According to PBE+D4, C (Fd-3m) (-1.5% (001) biaxial strain, out-of-plane dimension fixed) (remark: without LO-TO splitting) has an ω_max(Γ) of 1348 1/cm. As measured, unstrained C (diamond, Fd-3m) has a highest zone-centre phonon of 1332 cm⁻¹ (single crystal, Raman). At the DFT (PBEsol) level, orthorhombic InS (Pnnm) (remark: without LO-TO splitting) shows an ω_max(Γ) of 318 1/cm. As measured, InS (Pnnm) has a highest zone-centre phonon of 317.6 cm⁻¹ (single crystal, 300 K, Raman scattering). At the PET-OMat-S (machine-learned potential) level, Ag3Bi2PS6 (P-3m1) (remark: without LO-TO splitting) shows an ω_max(Γ) of 261 1/cm. At the DFT (PBEsol) level, NaYAsBr (P4/mmm) (biaxially strained by -2% in the (001) plane) (remark: without LO-TO splitting) shows an ω_max(Γ) of 212 1/cm. At the DFT (PBEsol) level, InB3P4 (P-43m) (remark: without LO-TO splitting) shows an ω_max(Γ) of 644 1/cm. At the DFT (PBE) level, LaTaO4 (P-4m2) (remark: without LO-TO splitting) shows an ω_max(Γ) of 634 1/cm. Experiment gives LaTaO4 (P21/c) a highest zone-centre phonon of 832 cm⁻¹ (polycrystal, 97.5% dense, infrared reflectivity fit). According to DFT (PBEsol), CdSc2S4 (Fd-3m) (remark: without LO-TO splitting) has an ω_max(Γ) of 372 1/cm. According to DFT (PBEsol), CdBe3Te4 (Cm) (remark: without LO-TO splitting) has an ω_max(Γ) of 485 1/cm.